Computed values

In experiments on BaNb2O6 (P21/c), the volume is 13.86 Å³/atom (diffraction). BaNb2O6 (Pbam, No. 55) was studied in SevenNet-0 (machine-learned potential), where its volume equals 14.6 Å³/atom.
Within r2SCAN, neutral Pt on the Zr site (Pt_Zr) (14-fold site) in Zr4PtCu (P4/mmm, No. 123) (24-atom supercell, referenced to the pure elements) is found to have a formation energy of -0.24 eV.
Within LDA, TiTaWMo (F-43m, No. 216) is found to have a density of states within about 0.4 eV of the Fermi level of 1.196 states/eV per atom.
A neutral O interstitial in BaRu2BP (I4mm) (25-atom cell) was studied in HSE06, where its density of states within about 0.4 eV of the Fermi level equals 0.202 states/eV per atom.
Neutral Ni on the Al site (Ni_Al) (next to 9 Al and 3 Ni) in NiCuAl2 (Cm, No. 8) (36-atom supercell, referenced to the pure elements) was studied in optB86b-vdW (remark: doubtful: it includes the strain energy of another functional's geometry), where its formation energy equals -0.48 eV.
Within HSE06, a neutral Te vacancy (V_Te) (site 6 of 6) in a sheet of InGa2Te3 (supercell of 36 atoms) is found to have a calculated widest gap near the Fermi level of 1.493 eV and a calculated gap between filled and empty levels of 1.493 eV.
A sheet of ordered PtS0.75Se0.75Te0.5 (Cm, No. 8) (N = 2 layers) was studied in rMGGAC (remark: doubtful), where its ionization energy equals 5.60 eV.
Y3Ni2Si2 (Immm, No. 71) was studied in PBEsol, where its formation energy equals -0.73 eV/atom.
Ti3TaRu2(110) surface (P4/mmm, No. 123) (film 6.5 angstroms in thickness) was studied in PBEsol, where its density of states within about 0.2 eV of the Fermi level equals 0.863 states/eV per atom.
Within mBEEF, Ti2Te(100) surface (I4/mmm, No. 139) (film 8.7 angstroms in thickness) is found to have a work function of 3.67 eV.
A neutral Ti vacancy in TiP2S6 (R3) (36-atom cell, from the pure elements) was studied in r2SCAN+D3(BJ), where its formation energy equals 8.82 eV.
Within r2SCAN-L, a P-on-As substitution (P_As) in Ba2Pt6GeAs (R-3m, No. 166) (1/4 substitution) is found to have a density of states within about 0.4 eV of the Fermi level of 0.381 states/eV per atom.
Within GAM, a Zn-on-Fe substitution (Zn_Fe) in FeCoPdNi (P4mm, No. 99) (1/8 substitution) is found to have a density of states within about 0.4 eV of the Fermi level of 1.100 states/eV per atom, a spin polarisation near the Fermi level of -73.91 %, a net spin moment of the cell of 44.57 μB and a largest spin moment on one atom of 3.044 μB.
HfRuCo4 (F-43m, No. 216) was studied in mBEEF, where its density of states within about 0.4 eV of the Fermi level equals 0.919 states/eV per atom, its spin polarisation near the Fermi level equals -51.20 % and its largest spin moment on one atom equals 1.704 μB.
Within optB88-vdW, Sc5RhAg4(101) surface (P4/mmm, No. 123) (film 13.0 angstroms in thickness) (remark: doubtful: it includes the strain energy of another functional's geometry) is found to have a surface energy of 1.46 J/m2.
A Cl-on-Se substitution (Cl_Se) (3-fold site) in gamma-Sr2GeSe4 (1/16 substitution) was studied in PBEsol, where its substitution energy equals -0.25 eV.
A S-on-O substitution (S_O) (4-fold site) in Mg2PdO4 (Cmmm, No. 65) (x_S = 3.12%) was studied in PBEsol, where its calculated widest gap near the Fermi level equals 1.321 eV and its calculated gap between filled and empty levels equals 1.321 eV.
Within HSE06, Ta2Re4W (C2/m, No. 12) is found to have a volume of 15.6 Å³/atom.
Within PBEsol, MnFe2F8(110) surface (I-42m, No. 121) (film 10.0 angstroms in thickness) (remark: not the ground state) is found to have a density of states within about 0.2 eV of the Fermi level of 0.539 states/eV per atom and a spin polarisation near the Fermi level of -78.54 %.
WMo3S4Te4 (P-6m2) was studied in r2SCAN+rVV10, where its calculated gap between filled and empty levels equals 0.000 eV.
Experiment gives PbTiO3 (P4mm) an ionisation energy of 6.9 eV (valence band maximum relative to vacuum). Within PBEsol, the (010) surface of PbTiO3 (C2/m) (7.6 Å film) is found to have an ionization energy of 5.10 eV.
Within r2SCAN+rVV10, neutral Mo on the Hf site (Mo_Hf) in HfMoO4 (I41/amd, No. 141) (24-atom supercell, referenced to the pure elements) is found to have a formation energy of 5.20 eV.
Within HSE06, the (100) surface of HfAu5 (Cmmm) (13.0 Å film) (remark: doubtful: it includes the strain energy of another functional's geometry) is found to have a surface energy of 1.07 J/m2.
Within PBEsol, Ba8Ir4AlGa3 (R3m) is found to have an elastic constant C33 of 17.43 GPa, an elastic constant C44 of 1.89 GPa, a highest zone-centre vibration of the computed cell of 302.0 cm⁻¹, an energy of mixing from Ba2IrAl and Ba2IrGa in the R3m structure of -0.647 meV/atom, a Poisson's ratio (Hill average) of 0.387 and a longitudinal speed of sound in a polycrystal of 1.989 km/s.